First-principles data

| Formula | Symmetry | Case | Functional | Remark | Average volume per atom [Å3/atom] | observed |
|---|---|---|---|---|---|---|
| ilmenite CdSnO$_{3}$ | R$\bar{3}$, #148 | ε_[1$\bar{1}$00] = -2.4%, uniaxial | PBEsol | - | 12.9 | - |
| tetragonal CsRbRuCl$_{4}$Br$_{2}$ | I$\bar{4}$m2, #119 | - | PBEsol | - | 29.0 | - |
| rhombohedral MgHg$_{3}$S$_{4}$ | R3m, #160 | - | MACE-MPA-0 (machine-learned potential) | - | 26.1 | - |
| C40 MoSi$_{2}$ | - | ε_[0001] = +1.5%, uniaxial | HSE06 | - | 13.3 | unstrained MoSi2 (I4/mmm): volume = 13.42 Å³/atom (diffraction) |
| Sr2RuAlO6 | Fm-3m | +2% biaxial strain in the (001) plane | HSE06 | not the ground state | 11.6 | - |
| tetragonal Ba$_{4}$Ga | I4/m, #87 | - | PBEsol | - | 46.4 | - |
| orthorhombic MgAg$_{2}$SnS$_{4}$ | I222, #23 | - | r2SCAN | - | 23.2 | - |
| Hf8Zn | I4/mmm | - | PBEsol | - | 20.6 | - |
| orthorhombic C$_{4}$H$_{6}$N$_{2}$Te$_{2}$Si | Pmmn, #59 | at 1 GPa | CHGNet 0.3.0+D3(BJ) (machine-learned potential) | - | 13.1 | - |
| tetragonal HfSn$_{3}$O$_{8}$ | P422, #89 | - | MACE-MPA-0 (machine-learned potential) | - | 11.4 | - |
| tetragonal FeRu$_{2}$ | I4/mmm, #139 | - | r2SCAN | - | 13.1 | - |
| SnGeSeTe | R3m | +1% biaxial strain in the (10-10) plane | MACE-MPA-0 (machine-learned potential) | - | 28.9 | - |